First-principles data

Within r2SCAN meta-GGA, a neutral Cu interstitial in In3GaAl2P6 (Cm) (36-atom cell, from the pure elements) is found to have a defect formation energy of 1.95 eV. The (110) surface of Sr2MgAu (P4/mmm) (13.4 Å film) was studied in DFT (PBEsol) (remark: doubtful), where its density of states within about 0.2 eV of the Fermi energy equals 0.885 states/eV per atom. Within DFT (PBEsol), a (001) film of TaNb11 (about 15 Å thick, with Cr for the outermost Nb) is found to have an average nearest-neighbor distance of 2.720 angstrom, a thickness between the outermost atoms of 12.33 angstrom and a dNN between a substituted site and the rest of the film of 2.596 angstrom. Within r2SCAN+rVV10, a (10-10) slab of AlInLa2Pd4 (No. 164) (11.7 Å thick) (remark: doubtful) is found to have a density of states within about 0.2 eV of the Fermi energy of 0.557 states/eV per atom. Within r2SCAN meta-GGA, a neutral aluminum-site vacancy (V(Al)) in AlPt6Ta (No. 123) (32-atom host supercell) is found to have a density of states within about 0.4 eV of the Fermi energy of 0.416 states/eV per atom. A (1 0 0) slab of Ag2CuSe4Sn (No. 82) (5.9 Å thick) was studied in r2SCAN+D3(BJ), where its computed energy gap equals 0.00 eV. tetragonal OSn was studied in r2SCAN+rVV10, where its lattice parameter a equals 3.793 angstrom and its lattice constant c equals 4.764 angstrom. As measured, it has a = 3.8, c = 4.84 Å. Within TM, a neutral Sn vacancy (4-fold site) in SnSi3C (Cm) (30-atom cell) is found to have a density of states within about 0.4 eV of the Fermi energy of 0.202 states/eV per atom.